L12 MnPt$_{3}$ (No. 221) by SCAN => theoretical band gap E$_{g}$ 0.0 eV
TiAs (No. 187), -3% (0001) biaxial strain, out-of-plane dimension fixed by DFT (LDA) => magnetization M 0.2 μB/atom
CsBr$_{2}$ (No. 12) by PBE0 (remark: without LO-TO splitting) => highest phonon wavenumber at q = 0 (without LO–TO splitting) 249 1/cm
InAl$_{5}$Sb$_{6}$ (No. 21) by DFT (PBEsol) (remark: without LO-TO splitting) => highest phonon wavenumber at q = 0 (without LO–TO splitting) 327 1/cm
Zn$_{2}$BiS (No. 166) by SevenNet-l3i5 (machine-learned potential) => stiffness matrix element C44 5.91 GPa, Voigt-Reuss-Hill Poisson ratio ν$_{VRH}$ 0.416, aggregate compressional wave velocity V$_{P}$ 3.040 km/s, transverse acoustic velocity v$_{T}$ in polycrystalline form 1.151 km/s, Debye characteristic temperature from elastic data 140.5 K
Pd$_{8}$CuAu (No. 65) by DFT (LDA) => density of states within about 0.4 eV of the Fermi energy 1.441 states/eV per atom
CaZnAl (C2/m) by WC => density of states within about 0.2 eV of the Fermi energy 0.475 states/eV per atom
SnMo3S2Se6 (P3m1) by r2SCAN+D3(BJ) => volume per atom 21 A^3/atom
BaTiTa$_{2}$O$_{8}$ (No. 12) by DFT (PBEsol) => conduction-band effective mass 1.51 m₀
Cu3Au-type TaIr$_{3}$, P = 8 GPa by DFT (r2SCAN) => length of lattice vector a 3.870 Å, density 21.70 g/cc, nearest-neighbor distance averaged over all atoms 2.737 Å, minimum distance from Ir to its nearest neighbors 2.737 Å, first-shell Ir bond distance (max.) 2.737 Å, volume strain ε$_{V}$ -2.147 % [observed: TaIr3 (Pm-3m) at ambient pressure: a = 3.889 Å (diffraction), density = 20.6 g/cm³ (approximate)]
MgHfSiO5 (C2/c) by DFT (r2SCAN) => conduction-band effective mass 0.48 m₀
WSe$_{2}$O (No. 123) by DFT (r2SCAN) (remark: doubtful: the cell and its end members may not have kept one structure) => WO$_{3}$–WSe$_{3}$ mixing energy (Pm$\bar{3}$m endmembers as reference) -38.40 meV/atom
NbCu$_{3}$ (No. 123) by BEEF-vdW => theoretical band gap E$_{g}$ 0.0 eV
Ga$_{4}$SeS$_{3}$ (No. 8) by rVV10 (remark: without LO-TO splitting) => highest phonon wavenumber at q = 0 (without LO–TO splitting) 334 1/cm
MgCdTe$_{2}$ (No. 160), uniaxial ε_[0001] = -3%, ε$_{⊥}$ = 0 by r2SCAN0 => theoretical band gap E$_{g}$ 3.1 eV
LaY$_{2}$HfO (No. 123) by SCAN+rVV10 => volume per atom 23 A^3/atom
CsTiO$_{6}$Cl (No. 149), biaxial ε$_{∥}$ = +2.4%, (0001) plane by DFT (r2SCAN) => strain along the (0001) plane normal -1.190 %
NiAs-type AlAs by hybrid DFT (HSE06) => density of states within about 0.2 eV of the Fermi energy 0.136 states/eV per atom
Hf$_{4}$SSe$_{5}$Te$_{2}$ (No. 6) by rVV10 => ΔH$_{f}$ -1.0 eV per atom
Sr$_{2}$LiSi (No. 38) by DFT (r2SCAN) => volume per atom 32 A^3/atom
L12 Pt3Ag (Pm-3m), +0.8% uniaxial strain along [001] by hybrid DFT (HSE06) => lowest zone-center optical phonon frequency (negative if imaginary) 123.2 1/cm
AuS$_{2}$Cl (No. 20) by PET-OMat-S+D3(BJ) (machine-learned potential) => volume per atom 24 A^3/atom
chalcopyrite InGaP$_{2}$ by DFT (PBEsol) (remark: doubtful) => static dielectric constant ε$_{0}$ 14
Li$_{2}$SiS$_{3}$ (No. 36), P = 8 GPa by DFT (r2SCAN) => lattice parameter c 5.734 Å, density 2.261 g/cc, nearest-neighbor distance averaged over all atoms 2.139 Å, first-shell Li bond distance (max.) 2.335 Å, volume strain ε$_{V}$ -13.58 % [observed: Li2SiS3 (Cmc21): a = 11.664, b = 6.735, c = 5.926 Å (300 K, powder X-ray diffraction, on the paper's own axes); Li2SiS3 (equilibrium orthorhombic, Cmc21) at ambient pressure: density = 1.97 g/cm³ (calculated from lattice parameters)]